- Au5Ag4Zn4 (I4/m): DFT (PBEsol) volume per atom 15.9 Å3/atom
- Zn2Pd8Pt (C2/m, #12): SevenNet-0 (machine-learned potential) volume per atom 15.2 Å3/atom
- CdZnBe2Si4P8 (C2, #5): DFT (PBEsol) volume per atom 18.3 Å3/atom
- Sn2Ge2S3Se5 (Pm): r2SCAN+D3(BJ) volume per atom 23.6 Å3/atom
- SnTi8GeN4O2 (Imm2, #44): DFT (PBEsol) volume per atom 11.4 Å3/atom
- TlCu3Se2 (C2/m): r2SCAN meta-GGA volume per atom 19.7 Å3/atom
- SnInO2 (C2/m, #12): DFT (PBEsol) volume per atom 15.8 Å3/atom
- c-BAs: r2SCAN meta-GGA volume per atom 13.7 Å3/atom [experiment: volume = 13.63 Å³/atom (diffraction)]
- BaI4 (P-1, #2): HSE06 hybrid DFT volume per atom 49.6 Å3/atom
- Al2Co3Ti5 (P4/mmm, #123): DFT (PBEsol) (remark: doubtful: it relaxed to a cell whose proportions differ from the given one's by over 8%) volume per atom 14.0 Å3/atom
- V3Nb3C4 (Amm2, #38): r2SCAN meta-GGA volume per atom 10.8 Å3/atom
- MoNbN (P4/nmm, #129): r2SCAN meta-GGA volume per atom 12.4 Å3/atom
- PdZrHfMg (P4mm, #99): r2SCAN meta-GGA volume per atom 19.9 Å3/atom
- NiDySb2 (P4/nmm, #129): DFT (PBEsol) volume per atom 21.4 Å3/atom
- Zr6C3N2 (C2/m, #12): DFT (PBEsol) volume per atom 13.5 Å3/atom
- Cu2CoTi2 (I4/mmm, #139): DFT (PBEsol) volume per atom 12.8 Å3/atom